{"compound": "InGa3Sb3As", "space_group": "Cm", "method": "PET-OMAD-S (machine-learned potential)", "cell volume per atom [Å³/atom]": 28.5}
{"compound": "BaIrSiO6", "space_group": "P312, No. 149", "system": "+2% [11-20] uniaxial strain", "method": "DFT-HSE06", "net magnetization [μB per atom]": 0.33}
{"compound": "Cs2Rb2BeAs2", "space_group": "R-3m, No. 166", "method": "DFT-HSE06", "elastic tensor component C33 [GPa]": 32.03, "elastic tensor component C44 [GPa]": 3.02, "highest Γ-point phonon frequency of the simulation cell [cm^-1]": 775.6, "polycrystalline Poisson's ratio ν (Hill average)": 0.331, "longitudinal acoustic velocity (polycrystalline average) [km/s]": 2.487, "shear sound speed (polycrystalline) [km/s]": 1.249}
{"compound": "AlGaNP", "space_group": "P1, No. 1", "system": "+2.25% [100] uniaxial strain", "method": "PET-MAD-S 1.6 (machine-learned potential)", "minimum optical phonon frequency ω_min at the Γ point (imaginary modes negative) [cm^-1]": 114.4}
{"compound": "Ti3S2Se4", "space_group": "P-3m1, No. 164", "method": "LDA (VWN)", "N(E) within ~0.2 eV of E_F [states/eV per atom]": 0.304}
{"compound": "Zn5STe4", "space_group": "R3m", "method": "DFT-r2SCAN", "formation energy [eV atom⁻¹]": -0.60}
{"compound": "WCo", "space_group": "Pmma, No. 51", "method": "DFT-HSE06", "cell volume per atom [Å³/atom]": 12.7}
{"compound": "Rb2CuAgZn2Se4", "space_group": "C2/m, No. 12", "system": "-2.4% [100] uniaxial strain", "method": "DD-r2SCANH", "calculated band gap [eV]": 3.29}
{"compound": "In2GaNSb2", "space_group": "P3m1, No. 156", "method": "r2SCAN+SOC", "cell volume per atom [Å³/atom]": 25.9}
{"compound": "V5Fe", "space_group": "P4/mmm, No. 123", "method": "DFT-PBEsol", "remark": "without LO-TO splitting", "top zone-centre optical mode [cm^-1]": 320}
{"compound": "Al6PAs2Sb3", "space_group": "P3m1, No. 156", "method": "DFT-PBEsol", "electron band mass [m0]": 0.13}
{"compound": "AgAl", "space_group": "Pmma, No. 51", "method": "DFT-PBEsol", "elastic-constant Debye temperature T_D [K]": 312.4}
{"compound": "BeZnS2", "space_group": "I-42d, No. 122", "method": "PET-MAD-S 1.6 (machine-learned potential)", "cell volume per atom [Å³/atom]": 16.8}
{"compound": "TaNbWC3", "space_group": "Fmm2, No. 42", "method": "DFT-HSE06", "cell volume per atom [Å³/atom]": 10.7}
{"compound": "strontium sulfate", "space_group": "I41/amd, No. 141", "expt.": "SrSO4 (Pnma): highest zone-centre phonon 1190 cm⁻¹ (295 K, Raman spectroscopy)", "method": "DFT-r2SCAN", "remark": "without LO-TO splitting", "top zone-centre optical mode [cm^-1]": 1106}
{"compound": "Ba2ScSnO6", "space_group": "Fm-3m", "method": "DFT-PBEsol", "cell volume per atom [Å³/atom]": 14.2}
{"compound": "Ca2Co3Cu", "space_group": "R-3m, No. 166", "method": "DFT-PBEsol", "cell volume per atom [Å³/atom]": 15.1}
{"compound": "Ir4NiAu", "space_group": "P4/mmm, No. 123", "method": "HISS", "cell volume per atom [Å³/atom]": 13.9}
{"compound": "Ag3VTe4", "space_group": "P-43m, No. 215", "system": "(110) in-plane biaxial strain of +2%, no out-of-plane cell relaxation", "method": "DFT-PBEsol", "remark": "without LO-TO splitting", "top zone-centre optical mode [cm^-1]": 258}
{"compound": "Ag2RaSiS4", "space_group": "I-42m, No. 121", "method": "r2SCAN+D3(BJ)", "remark": "without LO-TO splitting", "top zone-centre optical mode [cm^-1]": 514}
{"compound": "ordered Hg0.25Cd0.75S", "space_group": "R3m, No. 160", "system": "constrained to the HgZn3S4 lattice", "method": "r2SCANh", "calculated direct band gap [eV]": 1.823}
{"compound": "Li2HgSiSSe3", "space_group": "Cm, No. 8", "method": "DFT-HSE06", "formation energy [eV atom⁻¹]": -0.87}
{"compound": "CuMoO4-III", "space_group": "P-1", "method": "DFT (LDA)", "remark": "not the ground state", "net magnetization [μB per atom]": 0.00}
{"compound": "Ag2InBS4", "space_group": "I-4, No. 82", "method": "PET-OMat-S (machine-learned potential)", "remark": "without LO-TO splitting", "top zone-centre optical mode [cm^-1]": 585}